Computed values

r2SCAN meta-GGA run on Li5AuAs2 in P63/mmc finished: atomic volume = 16.9 Å³ per atom
r2SCAN+U run on chromium vanadate (CrVO4) in Cmmm, orthorhombic finished: atomic volume = 9.7 Å³ per atom; vs experimental value: CrVO4 (Cmcm): volume 11.38 Å³/atom (diffraction)
HSE06 hybrid DFT run on ZnAl3TiN5 in R3m, rhombohedral finished: atomic volume = 10.2 Å³ per atom
r2SCAN meta-GGA run on NaAgHgO2 in I4mm, tetragonal finished: atomic volume = 15.6 Å³ per atom
r2SCAN+rVV10 run on calcium monocarboaluminate (Ca4Al2(CO3)(OH)12·5H2O) finished: atomic volume = 8.4 Å³ per atom; vs experimental value: volume 8.84 Å³/atom (diffraction)
r2SCAN+rVV10 run on Sr3MnCrN4 in C2 finished: atomic volume = 15.3 Å³ per atom
r2SCAN meta-GGA run on KAu2Zn3 in P6/mmm, hexagonal finished: atomic volume = 20.3 Å³ per atom
HSE06 hybrid DFT run on ScAl3O6 in R3, rhombohedral finished: atomic volume = 9.2 Å³ per atom
BEEF-vdW run on Ba2SrY4O9 in R3, rhombohedral finished: atomic volume = 17.1 Å³ per atom
r2SCAN meta-GGA run on Na2TcO3 in C2/m finished: atomic volume = 11.3 Å³ per atom
DFT (PBE) run on LiSrAs in P-62m, hexagonal finished: atomic volume = 24.2 Å³ per atom; vs experimental value: LiSrAs (Pnma): volume 23.13 Å³/atom (295 K, diffraction)
HSE06 hybrid DFT run on sodium metaphosphate (NaPO3) in C2, monoclinic finished: atomic volume = 13.5 Å³ per atom; vs experimental value: NaPO3 (P21/c): volume 13.00 Å³/atom (diffraction)
r2SCAN+U run on Rb2MnVF6 in Fm-3m finished: atomic volume = 14.9 Å³ per atom
r2SCAN meta-GGA run on SrRhCuP2 in P4/nmm, tetragonal finished: atomic volume = 18.1 Å³ per atom
DFT (PBE) run on CaTaN2 in R-3m, rhombohedral finished: atomic volume = 12.2 Å³ per atom
r2SCAN+rVV10 run on CaNi(CN)2 in R3m, rhombohedral finished: atomic volume = 12.9 Å³ per atom
r2SCAN meta-GGA run on SrAu2O2 in I41/amd, tetragonal finished: atomic volume = 17.5 Å³ per atom
r2SCAN+U run on Na6Ni3Sn7O20 in P21/m finished: atomic volume = 13.0 Å³ per atom
r2SCAN meta-GGA run on AgBiF4 in P4/mmm, tetragonal finished: atomic volume = 15.2 Å³ per atom
r2SCAN meta-GGA run on SrPd2Hg in Fm-3m, cubic finished: atomic volume = 20.7 Å³ per atom
r2SCAN+U run on Ba2CoWO6 in Fm-3m finished: atomic volume = 13.4 Å³ per atom; vs experimental value: volume 13.30 Å³/atom (diffraction)
DFT (PBE) run on Li2ZnSn in F-43m finished: atomic volume = 17.3 Å³ per atom; vs experimental value: Li2ZnSn (Fm-3m): volume 18.38 Å³/atom (diffraction)
r2SCAN+rVV10 run on NaCa2Ta3O10 in I-4m2 finished: atomic volume = 13.8 Å³ per atom
DFT (PBE) run on YHfFe4 in F-43m, cubic finished: atomic volume = 15.1 Å³ per atom